First-principles data

Q: What does DFT-r2SCAN give for an extra O atom in amorphous Ru70Ta30 (in one cell, at the highest saddle of the easiest endless path, with nearby atoms Ru 1.99, Ru 2.03, Ru 2.04, Ta 2.16, Ta 2.65 Å away, without zero-point energy) (remark: not checked against measurements; for H in metallic glasses such barriers are mostly above the measured ones; a learned potential made the glass)?
A: The per-atom permeation barrier with respect to gaseous triplet O2 is -0.66 eV.

Task: estimate the r2SCAN+rVV10//rev-vdW-DF2 result for splitting of CF2C(O)CC(CF3)O* into co-products CF3C(O)CCO* and CF2* on the (211) face of iridium (remark: the same calculation in rev-vdW-DF2 missed its lab check).
Answer: activation barrier relative to the adsorbed reactant 0.68 eV

Task: estimate the LAK on r2SCAN geometries result for an In atom (bonded to 4 O and 1 H; to 5 O without the defect; 1.96 Å from the defect) at interstitial H (charge -1; as H on metal; nearest metals Zn at 1.7 Å, In at 2.0 Å, Zn at 2.7 Å, In at 2.8 Å and In at 3.2 Å) in a-In-Zn-O (cation ratio In:Zn = 2:1) (remark: such values missed their lab check, which had only other elements; a learned potential made the glass; usually not the lowest form at this charge).
Answer: ¹¹⁵In nuclear quadrupole coupling constant (C_Q) -210 MHz

Task: estimate the LC-ωPBE-D3(BJ)/SMD//B3LYP-D4 result for the Si-Si bond-breaking attack of H2F3⁻(aq) on the SiH(SiH3)2-SiH3 cluster model of silicon (microsolvated by 3 extra waters, 1 mol/L etchant, associative route) (remark: this method missed its lab check).
Answer: complexation free energy at 25 °C (reactant complex minus separated reactants) 31.7 kJ/mol, free energy of TS1 with respect to the isolated reactants at 25 °C (Si–F formation with 3 H transfers) 84.8 kJ/mol, G(adduct intermediate) − G(separated reactants) at 25 °C 79.4 kJ/mol, ΔG‡ of TS2 for Si–Si scission with 2 H transfers at 25 °C, measured from the separated reactants 128.8 kJ/mol and product-complex free energy at 25 °C, referenced to the free reactants -26.6 kJ/mol

Task: estimate the HSE06 on r2SCAN geometries result for an added Cu atom in a-InGaZnO4 (charge state +2, EF at midgap, averaged over the lowest-energy site of each cell) (remark: not checked against measurements; a learned potential made the glass).
Answer: solution energy relative to an isolated Cu atom -4.62 eV

Q: What does r2SCAN+rVV10 give for the reaction [C6H6N]* + MoCl5 → Cl* + [C6H6N]MoCl4 at a full inhibitor layer of aniline (bound by aniline → C6H6N* + ½ H2; 4.5 per nm²) on bare TiN(100) (1.78 nm² cell) (remark: not checked against measurements; other bonds change too; the top may be a constrained point on the way into the layer)?
A: The transition-state energy relative to the separated reactants is 0.50 eV.

Task: estimate the DFT-PBEsol result for PdLi (space group P-6m2).
Answer: cell parameter a 2.742 Å and unit-cell edge length c 4.145 Å
Experiment gives it a = 2.767, c = 4.149 Å (diffraction).

Q: What does HSE06-D3(BJ)//r2SCAN+rVV10 give for the etch step CF3I(g) → CF3 (on 1 O) + I (on 2 Hf) (CF3I breaking its C-I bond) on clean monoclinic HfO2(001) surface (A = 1.06 nm² per surface cell) (remark: not checked against measurements; the surface is metastable, as it has a lower form)?
A: The ΔE‡ relative to the adsorbed state is 1.89 eV, the transition-state energy relative to the separated reactants is 1.09 eV, the reverse reaction barrier is 4.46 eV and the Ea,overall (largest rise from any state to a later one) is 1.89 eV.

Q: What does DD-PBE0 on HSE06 geometries give for a Zn-for-Al substitution in corundum (aluminum(III) oxide) (charge 0, spin 1/2, about C1 symmetry, nucleus: O with 3 Al at 1.85 to 1.96 Å and 1 Zn at 1.92 Å, 3.94 Å from the atom with the most spin)?
A: The a_iso(¹⁷O) is -27.8 MHz, the b(¹⁷O) in A∥ = a + 2b is -27.1 MHz, the ¹⁷O quadrupolar coupling constant CQ is -3.95 MHz and the ∫(ρ↑ − ρ↓) dV over the atom's Voronoi cell is 0.157 electrons.

Q: What does RPA+rSE@PBEsol//r2SCAN+rVV10 give for SiCl4 on clean monoclinic ZrO2(-111) (non-dissociative adsorption, θ = 0.75 nm⁻²) (remark: not checked against measurements; at best metastable, as a reacted form is lower in r2SCAN+rVV10)?
A: The binding energy to the surface (negative if bound) is -1.66 eV.

Task: estimate the HSE06 on r2SCAN geometries result for an In atom (bonded to 5 O; to 6 O without the defect; 3.61 Å from the defect) at interstitial H (charge -1; as a hydroxyl; nearest metals Ga at 2.5 Å, In at 2.7 Å, Ga at 2.8 Å, In at 3.0 Å and Zn at 3.1 Å) in amorphous 1:1:2 indium-gallium-zinc oxide (remark: such values missed their lab check, which had only other elements; a learned potential made the glass; the structure isn't a minimum in HSE06; metals trap two of the electrons, and in HSE06 such forms are almost never as stable as charge +1; includes a lasting rearrangement of the glass).
Answer: ¹¹⁵In nuclear quadrupole coupling constant (C_Q) 280 MHz

Q: What does DFT (LDA) give for wurtzite AlN ((0001) film at -3% biaxial strain) (remark: not checked against measurements)?
A: The a-axis lattice constant is 2.996 Å and the unit-cell edge c is 5.028 Å.